[r2SCAN] TaNbO5 (Pm, #6): volume = 14 Å³/atom
[PBEsol] NaAuTe (P6_3/mmc, #194): volume = 26 Å³/atom; vs experimental value: volume 25.54 Å³/atom (diffraction)
[PET-OMat-S (machine-learned potential)] TiMoC (P3m1, #156): volume = 13 Å³/atom
[PBE] Zr2TiO6 (P-3m1, #164), at 6 GPa: volume = 10 Å³/atom
[MACE-MPA-0+D3(BJ) (machine-learned potential)] BaBrI (F-43m, #216), at 2 GPa: volume = 40 Å³/atom
[PBEsol] InAl5N6 (Cm, #8), +2.4% biaxial strain in the (100) plane: volume = 12 Å³/atom
[r2SCAN] Y3Sc2AlN6 (Cm, #8), +0.8% biaxial strain in the (100) plane: volume = 13 Å³/atom
[revPBE] AuCu2 (P-3m1, #164), -2% uniaxial strain along [0001]: volume = 15 Å³/atom
[PBEsol] lead zirconate titanate 50/50 (Pmm2, #25), -1.5% uniaxial strain along [100]: volume = 14 Å³/atom
[LDA] Zn3PSb (Cmme, #67), at 16 GPa: volume = 16 Å³/atom
[r2SCAN+rVV10] anatase iridium(IV) oxide (I4_1/amd, #141): volume = 12 Å³/atom; vs experimental value: IrO2 (P42/mnm): volume 10.68 Å³/atom (diffraction)
[PBE] CrB-type yttrium monosilicide, +1.2% biaxial strain in the (100) plane: volume = 22 Å³/atom
[PBE+D3(BJ)] TaMo3S8 (Imm2, #44): volume = 18 Å³/atom
[PBEsol] NbMn2 (P63/mmc) (remark: doubtful): volume = 13 Å³/atom
[PET-MAD-S 1.6 (machine-learned potential)] ordered AlP0.5Sb0.5 (P3m1, #156): volume = 25 Å³/atom
[r2SCAN] NaNi2 (Fd-3m, #227) (remark: doubtful): volume = 14 Å³/atom
[MACE-MPA-0 (machine-learned potential)] In2Al3Sb2As3 (R3m, #160), at 2 GPa: volume = 27 Å³/atom
[PBE] scandium orthoniobate (P-4m2, #115), at 6 GPa: volume = 11 Å³/atom
[PBEsol] CuMgO2 (P4/mmm): volume = 14 Å³/atom
[r2SCAN+rVV10] BST 50/50 (P4mm, #99): volume = 12 Å³/atom
[PET-OMAD-S (machine-learned potential)] ordered Ta0.5Nb0.5C (P-6m2, #187), +2.4% biaxial strain in the (10-10) plane: volume = 12 Å³/atom
[GFN1-xTB (tight binding)] platinum (Fm-3m, #225): volume = 17 Å³/atom; vs experimental value: volume 15.08 Å³/atom (diffraction)
[PET-OMat-S (machine-learned potential)] Gd2Pd2Pb (P4/mbm, #127): volume = 23 Å³/atom; vs experimental value: volume 22.54 Å³/atom (diffraction)
[PBEsol] ordered Si1.5Ge0.5C (I-4m2, #119), -0.8% uniaxial strain along [110]: volume = 13 Å³/atom
[PBE] GaRu3C (Pm-3m): volume = 13 Å³/atom
[optB88-vdW] ordered Sn0.25Si0.25Ge0.5 (Fmm2, #42), +1% biaxial strain in the (001) plane: volume = 28 Å³/atom
[PBE+D3(BJ)] VPt2Se4Te2 (C2/m): volume = 22 Å³/atom
[LDA] zirconium monogermanide (Fm-3m, #225): volume = 19 Å³/atom
[LDA] InGa2As2Sb (P3m1), +2% biaxial strain in the (10-10) plane: volume = 27 Å³/atom
[PBEsol] PbMgFeH6 (F-43m), at 4 GPa: volume = 9 Å³/atom
[r2SCAN] InGa5N6 (P3m1, #156): volume = 12 Å³/atom
[vdW-DF2] Cu2GaAlS4 (I-4, #82), +2.25% biaxial strain in the (001) plane: volume = 21 Å³/atom